In experiments on LiI (Fm-3m), the volume is 27.00 Å³/atom (diffraction). cubic LiI was studied in PBEsol, where its volume per atom equals 26 Å³ per atom.
In experiments on HfB2 (P6/mmm), the volume is 9.90 Å³/atom (diffraction). AlB2-type HfB2 was studied in PBEsol, where its volume per atom equals 10 Å³ per atom.
zinc-blende SiGe [F-43m] (at 1 GPa) was studied in LDA, where its volume per atom equals 20 Å³ per atom.
In the lab, Na2O (Fm-3m) shows a volume of 14.25 Å³/atom (diffraction). antifluorite Na2O was studied in SCAN, where its volume per atom equals 14 Å³ per atom.
Measurements on ZnAl2Se4 (I-4) find a volume of 23.58 Å³/atom (diffraction). defect chalcopyrite ZnAl2Se4 was studied in PET-OMAD-S (machine-learned potential), where its volume per atom equals 24 Å³ per atom.
Within PET-OMat-S (machine-learned potential), TiWMoAl5 [P4/mmm] is found to have a volume per atom of 16 Å³ per atom.
In experiments on unstrained PbS (Fm-3m), the volume is 25.98 Å³/atom (200 K, diffraction). galena (PbS) [Fm-3m] (+1.5% biaxial strain in the (001) plane) was studied in PBEsol, where its volume per atom equals 26 Å³ per atom.
Experiment gives unstrained CdS (F-43m) a volume of 24.81 Å³/atom (diffraction). Within PBE, zinc-blende CdS (-2.25% (111) biaxial strain) is found to have a volume per atom of 25 Å³ per atom.
As measured, SiO2 (P3221) has a volume of 12.56 Å³/atom (diffraction). β-cristobalite SiO2 [I-42d] was studied in Tersoff (force field), where its volume per atom equals 16 Å³ per atom.
As measured, unstrained TaC (Fm-3m) has a volume of 11.04 Å³/atom (diffraction). Within PBE, rock-salt TaC (-1.6% (001) biaxial strain) is found to have a volume per atom of 11 Å³ per atom.
Within PBEsol, NbTiCN [P3m1] is found to have a volume per atom of 11 Å³ per atom.
As measured, unstrained GaAs (F-43m) has a volume of 22.59 Å³/atom (diffraction). cubic GaAs (+2.4% (001) biaxial strain) was studied in Tersoff (force field), where its volume per atom equals 23 Å³ per atom.